Computed values

cubic perovskite KNbO₃, P = 4 GPa by PBEsol → mean atomic volume 12 Å³ per atom; vs observed: KNbO3 (P4mm) at ambient pressure: volume 12.98 Å³/atom (diffraction)
Cu₂Ge in P4/nmm, no. 129 by SevenNet-l3i5 (machine-learned potential) → mean atomic volume 14 Å³ per atom
Zr₃Cu₄SiGe in P-6, no. 174 by PBEsol → mean atomic volume 15 Å³ per atom
Mo3Au5 in Pmm2 by PET-OMat-S (machine-learned potential) → mean atomic volume 17 Å³ per atom
BiSF in P6₃mc, no. 186 by BEEF-vdW → mean atomic volume 23 Å³ per atom
ordered Cu₂HgSi₀.₅Ge₀.₅S₂Se₂ in P1, no. 1 by r²SCAN → mean atomic volume 21 Å³ per atom
Sc₂CrNi₉ in P4/mmm, no. 123, +0.5% strain applied along the [001] axis by BEEF-vdW → mean atomic volume 12 Å³ per atom
Zr6C in P-31m by HSEsol → mean atomic volume 21 Å³ per atom
Co₄NiCu in P3m1, no. 156 by PET-OMat-S (machine-learned potential) → mean atomic volume 11 Å³ per atom
BaZrN₂ in P4/nmm, no. 129 by PBEsol → mean atomic volume 18 Å³ per atom
Pt3Al4 in R-3m by PBEsol → mean atomic volume 15 Å³ per atom
CaInSn in P6₃/mmc, no. 194, P = 1 GPa by r²SCAN → mean atomic volume 26 Å³ per atom